Simulation summary

rutile HfO2 [P42/mnm], (100) surface, 12.1 Å film; PBE; electron affinity: 3.59 eV; vs expt.: HfO2 (phase not stated): electron affinity = 2.5 eV
(001)-oriented B1 lithium hydride surface, 10.1 Å thin film; PBE; electron affinity: 1.75 eV
(010)-oriented YSc2InAlN5 surface [Imm2, No. 44], 4.6 Å thin film; PBEsol; electron affinity: 2.74 eV
Al3P2As [Pmn21], (100) surface, 9.9 Å film; PBE; electron affinity: 4.61 eV
Sn2SSe [Pmn21], (100) surface, 8.2 Å film; LDA; electron affinity: 4.44 eV
WSSe [P-3m1, No. 164], free-standing 2D crystal, 3-layer; PBE+D3(BJ) (remark: doubtful); electron affinity: 3.56 eV
alpha-germanium selenide, free-standing 2D crystal, 1-layer; LDA; electron affinity: 3.69 eV; vs expt.: GeSe (Pnma): electron affinity = 4.27 eV (ionisation energy less the band gap)
(001)-oriented hafnium oxysulfide surface [P213, No. 198], 8.4 Å thin film; PBE0@PBE; electron affinity: 2.10 eV
3R-molybdenum disulfide [R3m, No. 160], free-standing 2D crystal, 3-layer; PBE (remark: doubtful); electron affinity: 4.21 eV; vs expt.: MoS2 (P63/mmc): electron affinity = 4 eV
GaAlN2, film, in (11-20) orientation,, roughly 8 Å in thickness, outermost Al sites occupied by Y; PBEsol; electron affinity: 2.00 eV
(010)-oriented Zn2HfSnO6 surface [P21/c, No. 14], 5.4 Å thin film; PBEsol; electron affinity: 4.67 eV
SnBiSbTe4 [R3m, No. 160], free-standing 2D crystal, 2-layer; rev-vdW-DF2 (remark: doubtful); electron affinity: 4.53 eV
wurtzite MgSe [P63mc], (11-20) surface, 8.4 Å film; r2SCAN; electron affinity: 3.14 eV
ScInSb2Te6, neutral antisite In on the Sb sublattice (InSb) (site 1 of 2) in a sheet, periodic cell with 20 atoms; HSEsol (remark: doubtful); electron affinity: 4.64 eV
(110)-oriented zircon-type BTaO4 surface, 6.6 Å thin film; PBEsol; electron affinity: 4.65 eV
(100)-oriented SnGeSi surface [Imm2, No. 44], 8.3 Å layer with hydrogen surface passivation; PBEsol; electron affinity: 3.73 eV
(11-20)-oriented w-boron nitride surface, 7.6 Å thin film; r2SCAN; electron affinity: 2.33 eV; vs expt.: BN (cubic, F-43m): electron affinity = -0.3 eV
HfZrS4 [C2/m, No. 12], free-standing 2D crystal, 2-layer; rev-vdW-DF2; electron affinity: 5.51 eV
Al2AsP [Pmc21], (010) surface, 13.6 Å film; PBE; electron affinity: 3.99 eV
(110)-oriented zinc-blende ZnS surface [F-43m, No. 216], 11.4 Å thin film; PBEsol; electron affinity: 3.68 eV; vs expt.: electron affinity = 3.8 eV ((110) face, photoemission ionisation energy minus band gap)
(11-20)-oriented GaAlNP surface [P3m1, No. 156], 3.5 Å thin film; PBEsol; electron affinity: 3.27 eV
zinc-blende AlP [F-43m], (110) surface, 11.7 Å film; PBE; electron affinity: 4.43 eV
(11-20)-oriented Cd4S3Se surface [P3m1, No. 156], 10.6 Å thin film; r2SCAN; electron affinity: 4.24 eV
(10-10)-oriented AlVC2 surface [P63mc, No. 186], 14.3 Å thin film; PBEsol; electron affinity: 5.15 eV